Calculated properties

MnNi5Zn6 (No. 71) was studied in DFT-r2SCAN, where its bulk modulus equals 153 GPa.
Within PET-OMat-S (machine-learned potential), CoNi7 (No. 225) is found to have a bulk modulus of 195 GPa.
Co2Pt5Ni3 (C2/m) was studied in PET-OMat-S (machine-learned potential), where its bulk modulus equals 196 GPa.
Ba5Sr2 (No. 166) was studied in DFT-PBEsol, where its bulk modulus equals 10 GPa.
BaLa2Co (P-3m1) was studied in DFT-PBEsol, where its bulk modulus equals 22 GPa.
IrAg2Zn6 (C2/m) was studied in SevenNet-l3i5 (machine-learned potential), where its bulk modulus equals 110 GPa.
ScInO (No. 166) was studied in MACE-MPA-0 (machine-learned potential) (remark: doubtful: the cell is unstable against strain in DFT), where its bulk modulus equals 71 GPa.
Within DFT-PBEsol, Mn3Ge (No. 223) is found to have a bulk modulus of 242 GPa. Measurements on Mn3Ge (hexagonal, P63/mmc) find a bulk modulus of 66 GPa (resonant ultrasound spectroscopy).
Ag3Zn2F8 (No. 12) was studied in PET-MAD-S 1.6 (machine-learned potential), where its bulk modulus equals 33 GPa.
Within EAM (force field), Au3Cu2 (I4/mmm) is found to have a bulk modulus of 195 GPa.
MnCo2Al3 (No. 123) was studied in DFT-r2SCAN (remark: doubtful), where its bulk modulus equals 125 GPa.
Within DFT-PBEsol, LuCuSrSe3 (No. 63) is found to have a bulk modulus of 55 GPa.
KHfO3 (No. 12) was studied in DFT-PBEsol, where its bulk modulus equals 110 GPa.
Pb2Sn2SeTe2S (Pm) was studied in PET-OMat-S (machine-learned potential), where its bulk modulus equals 28 GPa.
Within MACE-MPA-0 (machine-learned potential), Pb3Sn3Te5Se (No. 12) is found to have a bulk modulus of 38 GPa.
SiBiTe3 (No. 162) was studied in r²SCAN+D3(BJ), where its bulk modulus equals 23 GPa.
Cd2SnGeP2As2 (C2) was studied in DFT-r2SCAN, where its bulk modulus equals 63 GPa.
Within DFT-r2SCAN, Ni3CuAl2 (P4/mmm) is found to have a bulk modulus of 182 GPa.
Within DFT-PBEsol, Nb2VRu6Zn3 (No. 71) is found to have a bulk modulus of 245 GPa.
Ir8Co (No. 139) was studied in DFT-PBEsol, where its bulk modulus equals 375 GPa.
Na5Li3 (No. 229) was studied in AM05, where its bulk modulus equals 9 GPa.
Within MACE-MPA-0 (machine-learned potential), Zn7S3TeSe3 (Cm) is found to have a bulk modulus of 56 GPa.
Na2AgAuPb2Se4 (No. 2) was studied in SevenNet-l3i5 (machine-learned potential), where its bulk modulus equals 18 GPa.
Within MACE-MPA-0 (machine-learned potential), SrCa3Rh2Ag2N2 (No. 69) is found to have a bulk modulus of 59 GPa.